Calculated properties

[revTPSS] gamma-silicon nitride in #227, +3% biaxial strain in the (111) plane: threshold energy for strong absorption (10 per micrometer) = 5.368 eV, reflectance R at λ = 589 nm = 16.89 %, refractive index at 589 nm = 2.395, imaginary part of the refractive index at 589 nm = 0.000, refractive index at 193 nm = 3.178, imaginary part of the refractive index at 193 nm = 0.537 [experiment: unstrained Si3N4 (phase not stated): refractive index = 2 (at 500 nm)]
[TPSS] Rb3ClBr2 in P-3m1: average electron effective mass = 0.41 m₀
[r2SCAN+D3(BJ)] cesium hafnium oxide Cs₂HfO₃ in #63: lowest zone-centre optic mode frequency (negative when imaginary) = 46.30 cm⁻¹, direction-averaged optical dielectric constant = 3.308, orientationally averaged refractive index in the long-wavelength limit = 1.819
[DFT-r2SCAN] Zr₄N₂O₅ in #108, +2% biaxial strain in the (110) plane: lattice parameter a = 10.24 Å, c-axis lattice parameter = 10.29 Å, calculated density = 5.830 g/cm^3, mean distance to the closest neighbouring atom = 2.168 Å, shortest O nearest-neighbour distance = 2.148 Å, distance from oxygen to the furthest atom in its first coordination sphere = 2.341 Å
[DFT-r2SCAN] Nb4ReMo in Cmmm, at 1.5 GPa: density of states within about 0.2 eV of the Fermi energy = 0.560 states/eV per atom
[DFT-PBEsol] copper zinc silicon selenide in #31, at 2 GPa: calculated direct gap E_g,dir = 0.593 eV [experiment: Cu2ZnSiSe4 (wurtz-stannite, Pmn21) at ambient pressure: smallest direct gap = 2.35 eV (300 K)]
[DFT-PBEsol] perovskite-type YRh3B in Pm-3m: average volume per atom = 14.3 Å³/atom [experiment: volume = 14.44 Å³/atom (diffraction)]
[AK13] CrGaB₂O₆ in #148, +2.25% uniaxial strain along [0001]: net magnetic moment μ = 0.30 μB per atom
[DFT-PBEsol] cobalt rhodium arsenide CoRhAs₂ in #164: lowest zone-centre optic mode frequency (negative when imaginary) = 99.03 cm⁻¹
[PET-OMat-S (machine-learned potential)] Y2MnPt9 in I4/mmm (remark: not the ground state): bulk modulus K = 162 GPa
[DFT (LDA)] Fe4AlSi3 in P4/mmm: calculated E_gap = 0.00 eV
[DFT-HSE06] sodium aluminum selenide NaAlSe₂ in #122, +1.6% uniaxial strain along [110], other dimensions held: average electron effective mass = 0.23 m₀
[DD-r2SCANH] 4H-tin disulfide: calculated direct gap E_g,dir = 2.805 eV, median photon energy hν for optical transitions = 6.886 eV [experiment: SnS2 (P-3m1): smallest direct gap = 2.88 eV (optical measurement)]
[DFT-PBEsol] Sc₂PSbO₈ in #65: transverse wave speed c_T in a polycrystalline solid = 4.723 km/s, Debye characteristic temperature from elastic data = 711.9 K
[TM] intermetallic Ti₃Nb in #59, +2.25% shear strain between [100] and [010]: calculated E_gap = 0.00 eV [experiment: unstrained Ti3Nb (phase not stated): band gap = 0 eV (a metal, no gap)]
[r2SCAN+rVV10] V₂GaC MAX phase, -1% uniaxial strain along [1-100]: average volume per atom = 11.6 Å³/atom
[PBEsol+DMFT] Mn3Ge in Pm-3n: maximum long-time d-shell magnetic moment in the paramagnetic phase = 1.041 μ_B, largest instantaneous d-electron local moment = 2.222 μ_B, QP mass enhancement = 2.300
[DFT (LDA)] iron nickel fluoride FeNiF₆ in #148 (remark: doubtful: the cells may be in different spin or electronic states, so their differences needn't come from the stated change): net magnetic moment μ = 0.70 μB per atom
[DFT-r2SCAN] intermetallic Sc₅PdIn₄ in #123: calculated density = 6.098 g/cm^3, mean distance to the closest neighbouring atom = 3.033 Å, lattice parameter a = 3.275 Å, c-axis lattice parameter = 20.07 Å, average distance from the In site to its 12 nearest neighbors = 3.177 Å
[WC] intermetallic SrPd₂In in #194: density of states within about 0.2 eV of the Fermi energy = 0.479 states/eV per atom
[PET-OMat-S (machine-learned potential)] intermetallic Cu₃Co₂PtNi₂ in #69: lowest zone-centre optic mode frequency (negative when imaginary) = 73.83 cm⁻¹
[GFN1-xTB (tight binding)] GeBi₂Te₄ in #166, +2% biaxial strain in the (10-10) plane, other dimensions held: total energy per atom referenced to zero strain = 6.362 meV/atom, average in-plane stress (σ_xx + σ_yy)/2 (tensile > 0) = 1.542 GPa
[DFT-PBEsol] hafnium tantalum germanide Hf₂TaGe₂ in #127 (remark: without LO-TO splitting): highest optical phonon frequency at Γ = 277 cm⁻¹
[DFT-HSE06] 36H-silicon carbide in #156: average volume per atom = 10.3 Å³/atom [experiment: volume = 10.33 Å³/atom (diffraction)]